FeNiO₆Sr₂ in P4/mmm, strained +3.38% in shear between [001] and [100]
functional: GGA-PBE
remark: doubtful
net spin moment: 0.4 μB per atom
experiment: unstrained SrFe0.5Ni0.5O3 (alloy, Pm-3m): saturation moment per atom = 0.36 μB (5 K, SQUID magnetometry)

ClFMn in F4̄3m
functional: HSE06
remark: not the ground state
net spin moment: 1.7 μB per atom

TiAgPt2 in P4/mmm
functional: LAK
net spin moment: 0.3 μB per atom

O₄TaV in Cmc2₁, at 5 GPa
functional: GGA-PBEsol
net spin moment: 0.3 μB per atom

Fe2Pt3Pd3 in P4mm
functional: PW91
net spin moment: 1.0 μB per atom

Co₅Pd₃ in P6̄m2, uniaxial strain ε = -0.5% along [0001]
functional: GGA-PBE
net spin moment: 1.2 μB per atom

Hf₂S₆V in C2/m
functional: PBE+D3(BJ)
net spin moment: 0.1 μB per atom

L10 FeNi, strained +1.8% in shear between [110] and [001]
functional: WC
net spin moment: 1.6 μB per atom
experiment: unstrained Fe0.5Ni0.5 (alloy, Fm-3m): saturation moment per atom = 1.69 μB (experimental value quoted from Swartzendruber et al.)

BCo₂La in P6₂22
functional: GGA-PBE
net spin moment: 0.0 μB per atom

Fe3Si in Fm-3m, at 5 GPa
functional: GGA-PBE
net spin moment: 1.2 μB per atom
experiment: Fe3Si (Fm-3m) at ambient pressure: net moment = 1.2 μB/atom (roughly)

AlEu₁₀Ru₆Zn₃ in R3
functional: PBE+U
net spin moment: 3.5 μB per atom

Fe3V2CrO8 in R-3m
functional: r²SCAN
net spin moment: 1.4 μB per atom

O₆Pb₂TaTi in P4/mmm, uniaxial strain ε = -0.8% along [110]
functional: SCAN
remark: doubtful
net spin moment: 0.1 μB per atom

CoMnP in P6̄2m, P6̄2m starting geometry
functional: r²SCAN
net spin moment: 1.1 μB per atom
experiment: CoMnP (Pnma): net moment = 1.01 μB/atom (from the magnetisation)

BCrFeSb in Pmn2₁
functional: r²SCAN
net spin moment: 1.1 μB per atom

Cl₄LiV in I4₁md
functional: GGA-PBE
net spin moment: 0.3 μB per atom

AgNaNi₂O₃ in P2₁2₁2₁
functional: PBE+U
net spin moment: 0.0 μB per atom

Gd₃Rh₃Zn₈ in Immm
functional: PBE+U
net spin moment: 1.6 μB per atom

CoCsF₄Li in P4/mmm
functional: r²SCAN
remark: not the ground state
net spin moment: 0.4 μB per atom

NbSe₄V in P6̄m2, at the lattice parameters of NbVS₄
functional: PBE+D3(BJ)
net spin moment: 0.1 μB per atom

CoCu in P6̄m2
functional: LAK
net spin moment: 0.9 μB per atom

Ca₂Mn₂N in P4/mmm, +1% equibiaxial strain in (001)
functional: GGA-PBE
net spin moment: 0.0 μB per atom

CdMnO₆Ti₂ in R3̄, ordered R3̄ structure with 100% unlike-atom pairs
functional: r²SCAN
net spin moment: 0.5 μB per atom

CGaSnV in P3m1
functional: GGA-PBE
net spin moment: 0.1 μB per atom

Cl₃NiRb in P6₃/mmc, uniaxial strain ε = -1% along [0001]
functional: r²SCAN
net spin moment: 0.4 μB per atom

MnPS₃ in C2/m, -1% equibiaxial strain in (001)
functional: r²SCAN
net spin moment: 0.0 μB per atom

CrNbO₄ in I4̄m2
functional: GGA-PBE
net spin moment: 0.5 μB per atom

I₂Ni in R3̄m, at 3 GPa
functional: rev-vdW-DF2
net spin moment: 0.5 μB per atom

B₈CuMn in C2/m, at 6 GPa
functional: GGA-PBEsol
net spin moment: 0.0 μB per atom

MgO₆ReSr₂ in Fm3̄m
functional: WC
net spin moment: 0.1 μB per atom

Co₃Fe₄Pd in P4/mmm, ordered P4/mmm structure with 50% unlike-atom pairs
functional: LDA
net spin moment: 1.1 μB per atom

CuNiPt in F4̄3m
functional: r²SCAN
net spin moment: 0.3 μB per atom